DFT results

Task: estimate the HSE06 result for Al3 Ni1 Y3 Zn2 [P-62m, No. 189] (uniaxially strained by -1% along [0001]).
Answer: density of states within about 0.2 eV of the Fermi level 0.418 states/eV per atom

Q: What does HSE06 give for Li2 S1 Se3 Ta2 [P3m1, No. 156]?
A: The computed band gap is 1.06 eV.

Task: estimate the HSE06 result for Ag2 Cd1 S1 Se3 Si1 [Cm, No. 8].
Answer: electron effective mass 0.16 electron masses

Task: estimate the PBEsol result for Ni2GeO4 [Fd-3m] (at 5 GPa).
Answer: magnetic moment 0.57 μB per atom

Task: estimate the HSEsol result for Au1 Sn3 Sr1 [I4mm, No. 107].
Answer: density of states within about 0.2 eV of the Fermi level 0.255 states/eV per atom

Q: What does DD-r²SCANH give for Au1 Cl1 I2 Rb4 [P-1, No. 2]?
A: The computed smallest direct gap is 5.035 eV.

Q: What does optPBE-vdW give for C3 Mn4 O1 [Cmmm, No. 65]?
A: The density of states within about 0.2 eV of the Fermi level is 0.568 states/eV per atom, the spin polarisation near the Fermi level is -2.07 % and the largest spin moment on one atom is 2.783 μB.

Q: What does PBEsol give for Ba2 O5 W1 [Pnma, No. 62] (remark: doubtful)?
A: The electron effective mass is 1.17 electron masses.

Task: estimate the HSE06 result for Cr1 Ta2 Zn1 [P4/mmm, No. 123] (remark: without LO-TO splitting).
Answer: highest zone-center phonon 263 cm⁻¹

Q: What does r2SCAN give for Co2 Fe4 Pd1 [I4mm, No. 107] (biaxially strained by +0.8% in the (110) plane)?
A: The density of states within about 0.2 eV of the Fermi level is 0.507 states/eV per atom, the spin polarisation near the Fermi level is -51.68 %, the largest spin moment on one atom is 3.134 μB, the energy relative to the unstrained cell is 1.462 meV/atom and the mean in-plane stress, positive in tension is 2.367 GPa.

Q: What does rVV10 give for Al4 Nb3 [Immm, No. 71] (remark: doubtful: it includes the strain energy of another functional's geometry)?
A: The formation energy is -0.24 eV per atom.

Task: estimate the SevenNet-0 (machine-learned potential) result for Al3 Mg1 Sr1 [I-4m2, No. 119].
Answer: elastic constant C44 18.30 GPa, Poisson's ratio (Hill average) 0.339, longitudinal speed of sound in a polycrystal 4.809 km/s, transverse speed of sound in a polycrystal 2.373 km/s and elastic Debye temperature 275.8 K

Task: estimate the PBEsol result for Co2 Ni1 Si5 Ti1 [P3m1, No. 156] (uniaxially strained by +1.6% along [11-20]).
Answer: volume 13.2 Å³ per atom

Q: What does HSE06+D3(BJ) give for 1T-Lu2CCl2?
A: The volume is 19.7 Å³ per atom.

Q: What does HSE06 give for MgIrRhAl [F-43m] (+2% biaxial strain in the (001) plane)?
A: The density of states within about 0.2 eV of the Fermi level is 0.210 states/eV per atom and the mean Fermi velocity is 11.44 10⁵ m/s.

Task: estimate the HSE06 result for Ag1 Co1 [R-3m, No. 166] (non-spin-polarized).
Answer: density of states within about 0.4 eV of the Fermi level 0.815 states/eV per atom

Task: estimate the MACE-MPA-0 (machine-learned potential) result for Cs1 K1 O4 Os1 [I-4, No. 82] (at the lattice parameters of CsRbOsO4).
Answer: shear modulus (Hill average) 3.62 GPa, Young's modulus (Hill average) 10.04 GPa, elastic constant C11 22.02 GPa, elastic constant C12 12.35 GPa, elastic constant C13 10.34 GPa and elastic constant C33 23.52 GPa

Q: What does TPSS give for Ba1 O6 Rh1 W1 [P312, No. 149]?
A: The density of states within about 0.2 eV of the Fermi level is 0.402 states/eV per atom, the spin polarisation near the Fermi level is -93.17 % and the largest spin moment on one atom is 0.585 μB.

Task: estimate the HISS result for SrSn2NiF8 [P2/m].
Answer: magnetic moment 0.17 μB per atom

Task: estimate the PBEsol result for CdPb3Se2Te2 [R3m].
Answer: volume 29.2 Å³ per atom

Task: estimate the revM06 result for C2H4Sb4 [Cc, No. 9] (under 4.5 GPa pressure).
Answer: computed smallest direct gap 2.096 eV

Q: What does r2SCAN give for Hf2TaVSi4 [Pmm2]?
A: The formation energy is -0.30 eV per atom.

Q: What does r2SCAN give for Ge2 Ni1 V1 Zr2 [P-4m2, No. 115] (remark: doubtful)?
A: The bulk modulus is 147 GPa.

Task: estimate the PBEsol result for Bi1 Ga1 Hf2 Ni2 [P-4m2, No. 115] (at the lattice parameters of Hf2Pt2GaBi).
Answer: bulk modulus 67 GPa

Q: What does r2SCAN give for Mg2MnCl6 [C2/m] (spins ferromagnetic)?
A: The magnetic moment is 0.56 μB per atom.

Task: estimate the r²SCAN+D3(BJ) result for tetragonal BiOBr [P4/nmm] (-4.5% biaxial strain in the (001) plane).
Answer: volume 20.4 Å³ per atom
Measurements on unstrained BiOBr (P4/nmm) find a volume of 20.64 Å³/atom (diffraction).

Q: What does PBEsol give for Al1 Ir6 Sc5 [Immm, No. 71]?
A: The volume is 15.7 Å³ per atom.

Q: What does HSE06 give for Ag2SnSSe2 [Cmc21] (+3.38% shear strain between [010] and [100])?
A: The computed band gap is 0.92 eV.

Task: estimate the r2SCAN result for Mg3Cd2Zn3O8 [Cm] (at 3 GPa).
Answer: hole mass (harmonic mean over directions) 1.097 m_e

Task: estimate the PBEsol result for C5 Cr1 Mo2 Zr2 [R3m, No. 160] (uniaxially strained by -1% along [0001]).
Answer: density of states within about 0.2 eV of the Fermi level 0.422 states/eV per atom, spin polarisation near the Fermi level 29.96 %, largest spin moment on one atom 1.519 μB, energy relative to the unstrained cell 1.237 meV/atom and uniaxial stress, positive in tension -3.570 GPa

Task: estimate the r²SCAN-L result for Au1 Fe1 Pt6 [P4/mmm, No. 123].
Answer: computed band gap 0.00 eV

Task: estimate the vdW-DF2 result for Pd3 Si4 [R-3m, No. 166] (remark: doubtful: it relaxed to a cell whose proportions differ from the given one's by over 8%).
Answer: volume 17.7 Å³ per atom